According to r²SCAN+U, Co<sub>8</sub>PoO<sub>4</sub>(SO<sub>4</sub>)<sub>7</sub> (Cmm2) has a mean atomic volume of 11.5 Å³ per atom. At the r²SCAN+rVV10 level, Mg<sub>2</sub>ZnO<sub>3</sub> (Immm) shows a mean atomic volume of 9.3 Å³ per atom. According to DFT (r2SCAN), GaV<sub>2</sub>O<sub>4</sub> (I4<sub>1</sub>/amd) has a mean atomic volume of 10.4 Å³ per atom. According to r²SCAN+rVV10, KLiBa2(O2)F4 (Cmc21) has a mean atomic volume of 16.9 Å³ per atom. According to DFT (r2SCAN), ZnSnO<sub>2</sub> (Pnnm) has a mean atomic volume of 17.7 Å³ per atom. According to DFT (r2SCAN), CdSnSe<sub>2</sub> (R-3m) has a mean atomic volume of 25.2 Å³ per atom. At the r²SCAN+rVV10 level, MgHg4S5 (I-4) shows a mean atomic volume of 24.9 Å³ per atom. According to r²SCAN+rVV10, Cs<sub>2</sub>CuTaSe<sub>4</sub> (Fddd) has a mean atomic volume of 33.0 Å³ per atom. According to DFT (r2SCAN), KSc<sub>29</sub>Zr<sub>6</sub>As<sub>28</sub>Te<sub>14</sub> (P-3) has a mean atomic volume of 25.6 Å³ per atom. At the r²SCAN+rVV10 level, Cs<sub>3</sub>Ta<sub>18</sub>W<sub>12</sub>Sn<sub>2</sub>Sb<sub>4</sub> (C2/m) shows a mean atomic volume of 21.3 Å³ per atom. At the r²SCAN+rVV10 level, Rb<sub>2</sub>Ge<sub>2</sub>Se<sub>5</sub> (I-42m) shows a mean atomic volume of 34.0 Å³ per atom. According to r²SCAN+rVV10, triclinic CuMgTeSe3O10 (P1, #1) has a mean atomic volume of 13.6 Å³ per atom. At the r²SCAN+rVV10 level, LiWO3 (P21/c) shows a mean atomic volume of 10.4 Å³ per atom. At the DFT (PBEsol) level, La<sub>3</sub>Mg<sub>3</sub>Ni<sub>2</sub>Al (P-62m) shows a mean atomic volume of 22.6 Å³ per atom. At the DFT (r2SCAN) level, CuAu<sub>3</sub>Al<sub>2</sub> (Pmc2<sub>1</sub>) shows a mean atomic volume of 15.6 Å³ per atom. According to DFT (r2SCAN), W<sub>3</sub>CrTc<sub>8</sub>Si<sub>4</sub> (Pm-3m) has a mean atomic volume of 13.8 Å³ per atom. According to r²SCAN+rVV10, KAlF<sub>4</sub> (P4/mbm) has a mean atomic volume of 12.7 Å³ per atom. In experiments on KAlF4 (P4/mbm), the volume is 13.05 Å³/atom (diffraction). At the DFT (r2SCAN) level, chalcopyrite CdSiAs<sub>2</sub> shows a mean atomic volume of 23.9 Å³ per atom. According to DFT (r2SCAN), VSb<sub>2</sub> (I4/mcm) has a mean atomic volume of 21.4 Å³ per atom. Measurements on VSb2 (I4/mcm) find a volume of 20.18 Å³/atom (293 K, diffraction). According to revTPSS, NbRhSi (Pnma) has a mean atomic volume of 14.5 Å³ per atom. Experimentally, it has a volume of 14.48 Å³/atom (diffraction). At the DFT (r2SCAN) level, MgPtCdGa (P-3m1) shows a mean atomic volume of 18.1 Å³ per atom. At the DFT (r2SCAN) level, CsRh<sub>3</sub>PtGe<sub>3</sub> (Cmme) shows a mean atomic volume of 21.4 Å³ per atom. At the DFT (r2SCAN) level, Sc<sub>3</sub>Ir<sub>2</sub>Au<sub>2</sub> (I4/mmm) shows a mean atomic volume of 17.3 Å³ per atom. According to DFT (r2SCAN), Sr5CuV3O13 (P63/m) has a mean atomic volume of 14.9 Å³ per atom. At the DFT (r2SCAN) level, tetragonal tungsten bronze Ba<sub>3</sub>Ta<sub>5</sub>O<sub>15</sub> shows a mean atomic volume of 13.8 Å³ per atom. At the r²SCAN+rVV10 level, HgIn<sub>2</sub>Se<sub>4</sub> (I-42m) shows a mean atomic volume of 28.3 Å³ per atom. Experiment gives HgIn2Se4 (I-4) a volume of 28.00 Å³/atom (diffraction). According to DFT (r2SCAN), NaCa<sub>4</sub>Ag<sub>2</sub>Te<sub>6</sub> (R-3m) has a mean atomic volume of 30.7 Å³ per atom. At the r²SCAN+D4 level, příbramite (CuSbSe<sub>2</sub>) (Pnma) shows a mean atomic volume of 23.5 Å³ per atom. According to r²SCAN+rVV10, Ga<sub>12</sub>SbAs<sub>2</sub>P<sub>9</sub> (I222) has a mean atomic volume of 21.1 Å³ per atom. According to r²SCAN+U, YAl<sub>7</sub>Cr<sub>8</sub>Sb<sub>8</sub>O<sub>48</sub> (Cmm2) has a mean atomic volume of 10.2 Å³ per atom. According to r²SCAN0, Li2LaGaO4 (I-42m) has a mean atomic volume of 11.4 Å³ per atom. At the hybrid DFT (HSE06) level, KMn15Se15I (Cm) shows a mean atomic volume of 27.2 Å³ per atom.